[PET-MAD-S 1.6 (machine-learned potential)] MoVS4 (Pmmn), sheet, 1 layer (remark: doubtful: it includes the strain energy of another functional's geometry): formation energy from the elements = -1.01 eV atom⁻¹
[r2SCAN meta-GGA] InGa2AlAsN3 (Cm, #8): formation energy from the elements = -0.38 eV atom⁻¹
[PET-OMat-S (machine-learned potential)] VReS4, sheet: formation energy from the elements = -0.78 eV atom⁻¹
[MACE-MPA-0 (machine-learned potential)] Na2RuO3 (C2/m): formation energy from the elements = -1.44 eV atom⁻¹
[optB88-vdW] Ti2TaRu3 (Cmmm, #65) (remark: doubtful: it includes the strain energy of another functional's geometry): formation energy from the elements = -0.62 eV atom⁻¹
[PET-OMat-S (machine-learned potential)] K2WBr3Cl3 (Fmm2, #42): formation energy from the elements = -1.36 eV atom⁻¹
[r2SCAN+D4] 3R-indium(II) selenide (remark: doubtful: it includes the strain energy of another functional's geometry): formation energy from the elements = -0.66 eV atom⁻¹ [measured: formation enthalpy = -118 kJ/mol (at 298 K)]
[r2SCAN meta-GGA] Ga2PAs (Pm): formation energy from the elements = -0.49 eV atom⁻¹